- α-Mg<sub>2</sub>C<sub>3</sub>: TASK calculated widest gap near the Fermi level 2.586 eV, calculated gap between filled and empty levels 2.586 eV
- Al<sub>7</sub>As<sub>5</sub>Sb<sub>2</sub> (space group Imm2), Ge-on-As substitution (GeAs) (site 2 of 3), 20% Ge: MS1 (remark: doubtful) calculated widest gap near the Fermi level 0.529 eV
- zinc vanadium oxide Zn<sub>3</sub>V<sub>2</sub>O<sub>8</sub> (space group Cmce), Br-on-O substitution (Br<sub>O</sub>) (4-fold site), 1 in 16: HISS (remark: doubtful) calculated widest gap near the Fermi level 3.992 eV; vs measured: undoped Zn3V2O8 (Cmce): band gap 2.96 eV (powder, UV-vis absorption edge with integrating sphere)
- Ga<sub>3</sub>In<sub>4</sub>P<sub>6</sub>As (space group R3m): HSE06 calculated widest gap near the Fermi level 1.037 eV, calculated gap between filled and empty levels 1.037 eV
- calcium bismuth oxide Ca<sub>4</sub>Bi<sub>6</sub>O<sub>13</sub> (space group Pm), K-on-Ca substitution (KCa), 1 in 8: DD-PBE0 (remark: doubtful) calculated widest gap near the Fermi level 1.821 eV; vs measured: undoped Ca4Bi6O13 (Amm2): band gap 2.82 eV (powder, diffuse reflectance)
- silver aluminum sulfide AgAlS<sub>2</sub> (space group P3m1), Ga-on-Ag substitution (GaAg), 1 in 9: HSE06 calculated widest gap near the Fermi level 2.155 eV, calculated gap between filled and empty levels 2.155 eV; vs measured: undoped AgAlS2 (chalcopyrite, I-42d): band gap 3.13 eV
- manganese zirconium oxide MnZrO<sub>3</sub> (space group R3c): r2SCAN calculated widest gap near the Fermi level 2.864 eV, calculated gap between filled and empty levels 2.864 eV
- tin sulfide SnS<sub>2</sub> (space group I4<sub>1</sub>/amd): HSE06 calculated widest gap near the Fermi level 1.999 eV, calculated gap between filled and empty levels 1.999 eV; vs measured: SnS2 (2H polytype, hexagonal layered, P-3m1): band gap 2.48 eV (single crystal, 0 K, FTIR optical absorption)
- CuBi3O6 (space group P2/m), neutral Cu vacancy, 40-atom cell: MS0 calculated widest gap near the Fermi level 0.472 eV, calculated gap between filled and empty levels 0.000 eV
- aluminum germanide Al<sub>6</sub>Ge<sub>5</sub> (space group R-3c): HSE06 calculated widest gap near the Fermi level 0.847 eV, calculated gap between filled and empty levels 0.847 eV
- OsSbTe (space group P2<sub>1</sub>/c), neutral Te-on-Sb antisite defect (TeSb), 36-atom cell: HSE06 calculated widest gap near the Fermi level 1.126 eV, calculated gap between filled and empty levels 0.000 eV
- AuAsS<sub>4</sub> (space group P-1), Bi-on-S substitution (BiS) (site 1 of 4), 1 in 24: r2SCAN+D3(BJ) calculated widest gap near the Fermi level 0.927 eV, calculated gap between filled and empty levels 0.000 eV